DFT results

La2Cu7Ga3 (001) surface [No. 10] / DFT-r2SCAN / γ_surf 1.1 J/m^2
Sr3Au2 [R-3] / DFT-r2SCAN (remark: another defect is cheaper) / minimum swap energy ΔE_swap over pairs of unlike atoms 1.84 eV
NiPt3O6 [Cmmm] / r2SCAN+U / ρ 11.01 g/cc / energy relative to competing phases -21 meV atom⁻¹
Mg3Zn12SnS16 (211) surface [No. 217] / DFT-r2SCAN / γ_surf 0.6 J/m^2
Sc2Ir5ZnB2 [No. 127], without spin polarization / DFT-r2SCAN / average volume per atom 13 Å^3/atom
Cu2InAlTe4 [I-4], Fe on Al's site / r2SCAN+rVV10, against HSE06's band edges / acceptor ionization energy ΔEA from the valence band edge 0.67 eV / distance of the deepest charge transition level from the closer band edge 0.67 eV
åkermanite-type Sr2CoSi2O7 / r2SCANh / average volume per atom 14 Å^3/atom
Ba2CrO5 [C2/m] / DFT-r2SCAN / theoretical bandgap 1.3 eV
Tm4Zr3O12 [No. 2] / DFT-HSE06 (remark: 4f levels left out) / theoretical bandgap 5.9 eV
KCuIn2Se4 [No. 63] / r2SCAN+rVV10 / formation energy per atom -0.7 eV atom⁻¹
Al4SiC4 [Pnma] / DFT-r2SCAN / average volume per atom 11 Å^3/atom; vs measured: Al4SiC4 (P63mc): volume = 11.20 Å³/atom (298 K, diffraction)
ZrTa3N6 [P21/m], (30-1) surface, slab: large / learned potential, on a structure that it relaxed and DFT didn't / H adsorption energy from a machine-learned potential (geometry optimized with that potential, not DFT) -0.699 eV
YSb3O9 [No. 11] / DFT-HSE06 / theoretical bandgap 3.4 eV
Na2HfTe3 [No. 12] / r2SCAN+rVV10 / minimum swap energy ΔE_swap over pairs of unlike atoms 0.83 eV
alpha-platinum dioxide [No. 164] / PBEsol with ACBN0's U's / theoretical energy gap Eg at the ACBN0 level 1.61 eV; vs measured: PtO2 (P-3m1): band gap = 1.3 eV (film, optical)
calcium orthostannate [No. 55], neutral oxygen vacancy, O-rich / DFT-r2SCAN / defect formation energy 4.9 eV
Mg4Se3S [No. 160] / G0W0@r2SCAN (with r2SCAN's spin-orbit coupling added) / theoretical min. direct gap (G0W0, incl. SOC) 4.57 eV / theoretical energy of the minimum direct gap above Eg in G₀W₀ with SO coupling 0.00 eV
fcc cobalt, without spin polarization / r2SCAN+rVV10 / ρ 9.94 g/cc / cohesive energy (E_coh) 4.51 eV atom⁻¹ / total DOS at the Fermi energy 1.831 per eV per atom; vs measured: Co (fcc, Fm-3m): density = 8.8 g/cm³ (298 K), cohesive energy = 440 kJ/mol (heat of atomization at 298 K)
HgCd2Se2S [Imm2] / r2SCAN+rVV10 / total magnetic moment per atom 0.0 μB per atom
chalcopyrite copper aluminum ditelluride / TASK / theoretical difference between the minimum direct gap and the fundamental gap with the TASK functional 0.05 eV
MoSi2-type Hf2Cu (100) surface / DFT-r2SCAN / WF 3.6 eV
rock-salt hafnium nitride (100) surface / DFT-r2SCAN / H adsorption energy (r2SCAN) -0.70 eV / N adsorption energy (r2SCAN) -0.23 eV / difference in adsorption energies (H minus N) at the r²SCAN level -0.468 eV
VAsO4 (010) surface [No. 60] / band alignment in G0W0 (on r2SCAN's bands) (remark: a learned potential puts a cut that couldn't be used 0.06 J/m² lower; the crystal distorts in a learned potential) / quasiparticle ionisation energy (IE) from G_0W_0 9.57 eV / depth of the G0W0 conduction band minimum below the vacuum level at the most stable surface 5.12 eV
Mn5Co3 [Im-3m] / r2SCAN+rVV10 / ρ 7.79 g/cc / energy relative to competing phases 68 meV atom⁻¹ / cohesive energy (E_coh) 4.19 eV atom⁻¹ / total DOS at the Fermi energy 0.15 per eV per atom
Zn2Sn2As3P (101) surface [No. 5] / DFT-r2SCAN / γ_surf 0.7 J/m^2
Ba12Sr4Ti15GeO48 [No. 8] / r2SCANh / formation energy per atom -3.4 eV atom⁻¹
ZrFe5Si3 [No. 123] / DFT-r2SCAN / average volume per atom 13 Å^3/atom
Hg3Cd8WSe12 [P1] / r2SCAN+rVV10 / maximum atomic magnetic moment μ_max 1.80 μ_B / magnetization 0.00 T / spin polarization ratio at the Fermi energy (absolute value) 0.00 % / energy change from FM to the most stable non-FM ordering -28 meV per magnetic atom
Cs2Ga3(As3O10)(AsO4)2 [No. 15] / r2SCAN+rVV10 / average volume per atom 15 Å^3/atom
1T'-tantalum ditelluride [No. 12] / r2SCAN+rVV10 / average volume per atom 27 Å^3/atom; vs measured: volume = 26.32 Å³/atom (diffraction)
BaSrLaBiO6 [P-1] / r2SCAN+rVV10 / rigidity modulus 51 GPa / elastic modulus (E) 134 GPa
YHfZr2N4 [R3m] / DFT-r2SCAN / rigidity modulus 156 GPa / elastic modulus (E) 386 GPa